Task: estimate the DFT (r2SCAN) result for Pb2AgNaF6 [R3].
Answer: mean atomic volume 16.0 Å^3/atom

Task: estimate the DFT (r2SCAN) result for Pt2Ni2FeTh [Amm2].
Answer: maximum on-site magnetic moment 2.89 Bohr magnetons, spontaneous magnetization 0.44 T, absolute spin polarisation at the Fermi level 52 % and magnetic energy difference ΔE = E_other − E_FM (lowest-energy other order) 10 meV per magnetic atom

Q: What does DFT (r2SCAN) give for CoSr4O5 [Pmmm]?
A: The calculated energy band gap is 1.04 eV.

Task: estimate the DFT (r2SCAN) result for barium zirconium borate [R-3c].
Answer: theoretical density 4.37 g/cm³, energy relative to competing phases -30 meV atom⁻¹ and cohesion energy 6.89 eV/atom

Task: estimate the DFT (r2SCAN) result for PdYSi [Pmmn].
Answer: heat of formation -1.05 eV/atom

Task: estimate the DFT (r2SCAN) result for tantalum oxynitride [Pnma].
Answer: mean atomic volume 9.4 Å^3/atom
Experiment gives TaON (P21/c) a volume of 10.76 Å³/atom (diffraction).

Task: estimate the r²SCAN+rVV10 result for Ag2TeBr4 [P-1].
Answer: heat of formation -0.33 eV/atom

Task: estimate the an optimally tuned hybrid (PBE-based) result for SnK2As2S6 [P-3].
Answer: tuned short-range exact-exchange admixture 24.9 % and Wannier spread Ω of the orbital used for tuning 2.34 Å²